DFT results

SevenNet-l3i5 (machine-learned potential) run on ordered Hg₀.₅Zn₀.₅S (space group Cm) (remark: without LO-TO splitting) finished: highest zone-center phonon frequency = 291 cm⁻¹
WC run on BiSbSe₃ (space group C2) finished: volume = 27 Å³ per atom
DFT-PBEsol run on Sn2GeS3 (space group P-3m1) finished: shear modulus (Hill average) = 38.28 GPa, Young's modulus (Hill average) = 95.89 GPa, elastic constant C11 = 112.2 GPa, elastic constant C12 = 30.34 GPa, elastic constant C13 = 49.68 GPa, elastic constant C33 = 97.01 GPa
MS2 run on NbW₄ (space group C2/m) finished: density of states within about 0.2 eV of the Fermi level = 0.389 states/eV per atom
DFT (r2SCAN) run on TiIrCo₂ (space group P4/mmm), -0.5% biaxial strain in the (110) plane finished: density of states within about 0.2 eV of the Fermi level = 0.938 states/eV per atom, mean Fermi velocity = 3.265 10⁵ m/s, energy relative to the unstrained cell = 1.193 meV/atom, mean in-plane stress, positive in tension = -2.715 GPa
DFT-PBE run on ordered Mg₀.₂₅Zn₀.₇₅O (space group P3m1) finished: volume = 12 Å³ per atom
DFT-PBE run on KLaTi₂O₆ (space group P4/mmm) finished: volume = 12 Å³ per atom
HSEsol run on AlTaO4 (space group Cmc21) finished: computed band gap = 4.8 eV
MACE-MPA-0 (machine-learned potential) run on NaInTe₂ (space group I4/mcm), at 2 GPa finished: volume = 30 Å³ per atom [measured: NaInTe2 (I4/mcm) at ambient pressure: volume 31.53 Å³/atom (diffraction)]
DFT-PBEsol run on Sn₃SiGe₅C₉ (space group P31m), +2% biaxial strain in the (0001) plane, other dimensions held finished: mean electron effective mass = 0.33 electron masses
WC run on Ga (space group R3̄m) finished: density of states within about 0.4 eV of the Fermi level = 0.273 states/eV per atom
DFT-PBE run on ordered PbS₀.₂Te₀.₈ (space group R3m) finished: formation energy = -0.3 eV per atom
DFT-PBE run on MnFe2Si (space group R-3m), -0.75% biaxial strain in the (11-20) plane (remark: doubtful) finished: lattice constant c = 9.624 Å, density = 7.480 g/cm³, mean distance to the nearest neighbour = 2.385 Å, shortest distance from Mn to its first shell of neighbours = 2.383 Å, longest distance from Mn to its first shell of neighbours = 2.428 Å, strain normal to the (11-20) plane = 0.488 %
PET-OMat-S (machine-learned potential) run on HfTi4C2N3 (space group R3m), -1% biaxial strain in the (0001) plane finished: volume = 10 Å³ per atom
DFT (r2SCAN) run on CaWO₃ (space group Pm3̄m) (remark: without LO-TO splitting) finished: highest zone-center phonon frequency = 711 cm⁻¹
PBE+D3(BJ) run on Bi₂SbTe₃ (space group P3m1), -1% biaxial strain in the (0001) plane finished: lattice constant a = 4.336 Å, lattice constant c = 23.92 Å, density = 7.866 g/cm³, mean distance to the nearest neighbour = 3.066 Å, shortest distance from Bi to its first shell of neighbours = 3.047 Å, longest distance from Bi to its first shell of neighbours = 3.469 Å
DFT-PBE run on Cs₄WTeO₆ (space group P3), +2.25% shear strain between [1-100] and [11-20] (remark: doubtful) finished: hole mass (harmonic mean over directions) = 1.284 m_e
DFT-PBE run on high-temperature clinoenstatite (MgSiO₃) (space group C2/c), +0.75% biaxial strain in the (001) plane finished: mean electron effective mass = 0.43 electron masses
DFT (LDA) run on WHfSe₄ (space group P3m1) finished: formation energy = -0.8 eV per atom
r2SCAN+rVV10 run on GaB₃N₂Sb₂ (space group P3m1) (remark: doubtful: it includes the strain energy of another functional's geometry) finished: formation energy = 0.3 eV per atom
PBE0 run on rock-salt NaI finished: computed band gap = 5.6 eV [measured: band gap 5.9 eV (at an uncertain temperature)]
DFT-PBEsol run on hcp Sn (space group P63/mmc) (remark: doubtful) finished: mean Fermi velocity = 13.10 10⁵ m/s
DFT-PBE run on W₂MoS₃Se₃, two-dimensional (2D) nanosheet, +2% biaxial strain in its plane finished: mean distance to the nearest neighbour = 2.468 Å, height between the outermost atoms = 3.385 Å, shortest distance from S to its first shell of neighbours = 2.412 Å, longest distance from S to its first shell of neighbours = 2.443 Å
PET-OMat-S (machine-learned potential) run on Nb₄Pb₄C₅Ge₃ (space group P3m1) (remark: doubtful: it includes the strain energy of another functional's geometry) finished: formation energy = 0.8 eV per atom